First-principles data

At the PBEsol level, La<sub>3</sub>EuPo<sub>4</sub> in Pm-3m, no. 221 shows a magnetic moment of 0.88 μB/atom.
At the WC level, In<sub>4</sub>GaP<sub>5</sub> in Imm2, no. 44 shows a theoretical smallest direct gap of 0.569 eV. Measurements on Ga0.2In0.8P (alloy, F-43m) find a band gap of 1.54 eV (single crystal, 300 K, direct, absorption).
According to r2SCAN, beta-tin monotelluride (-0.75% uniaxial deformation along [001]) has a mean atomic volume of 31.9 Å^3/atom. As measured, unstrained SnTe (Fm-3m) has a volume of 31.45 Å³/atom (diffraction).
At the optB88-vdW level, Ti<sub>2</sub>PtNiGe<sub>2</sub> in P-4m2, no. 115 shows a ΔH<sub>f</sub> of -0.77 eV/atom.
At the MACE-MPA-0 (machine-learned potential) level, CsZn4P2As in P4/mmm, no. 123 shows a G<sub>VRH</sub> of 15.88 GPa, a Young's modulus (Voigt–Reuss–Hill average) of 40.64 GPa, an elastic stiffness constant C<sub>11</sub> of 70.06 GPa, an elastic stiffness constant C<sub>12</sub> of 14.28 GPa, an elastic stiffness constant C<sub>13</sub> of 18.22 GPa and an elastic stiffness constant C<sub>33</sub> of 41.61 GPa.
At the PBEsol level, zincblende mercuric sulfide (remark: doubtful) shows a ΔH<sub>f</sub> of -0.20 eV/atom. Experimentally, it has a formation enthalpy of -54 kJ/mol (β, cubic).
At the r2SCAN level, Rh<sub>3</sub>PdGa<sub>2</sub> in P-3m1, no. 164 (remark: without LO-TO splitting) shows a top zone-centre optical mode of 251 cm^-1.
According to PET-OMat-S (machine-learned potential), Ni<sub>9</sub>GaGe<sub>2</sub> in P-3m1, no. 164 has a bulk modulus B of 186 GPa.
According to r2SCAN, Al<sub>2</sub>S<sub>2</sub>Te in I4<sub>1</sub>md, no. 109 has a mean atomic volume of 25.8 Å^3/atom.
According to r2SCAN, LiSrP in P4/nmm, no. 129 has a m<sub>h</sub>* (harmonic average over directions) of 0.373 m₀.
At the GAM level, CrAl<sub>4</sub> in Im-3m, no. 229 shows a lowest optical phonon frequency at Γ (imaginary shown as negative) of -126.8 cm^-1.
At the PBEsol level, VMn3In2C2 in P3m1 shows a lowest optical phonon frequency at Γ (imaginary shown as negative) of 68.78 cm^-1.
According to PBE0@PBE, GaBNP in P3m1 (-3.6% biaxial strain in the (0001) plane, other dimensions held) has a theoretical bandgap energy of 2.14 eV.
According to LDA, rocksalt barium monoxide (-1.2% biaxial strain parallel to (001)) has a lowest optical phonon frequency at Γ (imaginary shown as negative) of 46.53 cm^-1, a ⟨ε<sub>∞</sub>⟩ of 4.326, a mean long-wavelength refractive index of 2.080 and an optical birefringence (extraordinary minus ordinary) of -0.014. Experimentally, unstrained BaO (Fm-3m) has an electronic permittivity of 4 (298 K). Experimentally, unstrained BaO (rock-salt, Fm-3m) has a refractive index of 1.98 (at 589 nm).
According to PBEsol, TaAuCuZn in F-43m, no. 216 has a ΔH<sub>f</sub> of 0.05 eV/atom.
According to PET-MAD-S 1.6 (machine-learned potential), KBiSeTe in R3m, no. 160 (remark: without LO-TO splitting) has a top zone-centre optical mode of 143 cm^-1.